Calculated properties

HISS gives VNi6Cd (P4/mmm) a theoretical energy gap of 0.00 eV.
DFT (PBEsol) predicts that Au4NaKRb2Se2S2 (No. 44) has a theoretical energy gap of 1.58 eV.
DFT (LDA) predicts that RbTlSe (R3m) (on the lattice of RbTlS) has a theoretical energy gap of 1.31 eV.
hybrid DFT (HSE06) predicts that GaAgZr (No. 12) has a theoretical energy gap of 0.00 eV.
DFT (PBEsol) gives Al2CO (No. 115) a theoretical energy gap of 0.92 eV.
hybrid DFT (HSE06) gives K3CsH4 (No. 139) (+0.8% (001) biaxial strain) a theoretical energy gap of 3.58 eV.
B3PW91 gives ZnAgCuSiTe4 (No. 82) a theoretical energy gap of 1.25 eV.
r2SCAN+D3(BJ) gives V2HfO4 (No. 141) a theoretical energy gap of 1.73 eV.
TM gives Ge2Si2C (No. 160) a theoretical energy gap of 0.00 eV.
WC predicts that InLiO2 (No. 156) has a theoretical energy gap of 2.36 eV. In experiments on InLiO2 (I41/amd), the optical gap is 4.0 eV (from a Tauc plot, at an unstated temperature, by diffuse reflectance, on a powder).
DFT (r2SCAN) predicts that Pd2Se2IBr3 (No. 6) (remark: doubtful: the gap is so narrow that the bands may be crossed or inverted) has a theoretical energy gap of 0.10 eV.
DFT (PBEsol) predicts that Ta2CrFe (P4/mmm) has a theoretical energy gap of 0.00 eV.
DFT (r2SCAN) predicts that Zn4MoZr (No. 216) (-0.5% (111) biaxial strain) has a theoretical energy gap of 0.00 eV.
WC gives TaVGa2 (Amm2) (+0.8% biaxial strain in the (001) plane) a theoretical energy gap of 0.00 eV.
DFT (r2SCAN) predicts that Ga2AuLa (No. 166) (+3% biaxial strain in (0001), no Poisson relaxation) has a theoretical energy gap of 0.00 eV.
HSE12s gives In3P2As (No. 44) a theoretical energy gap of 1.06 eV.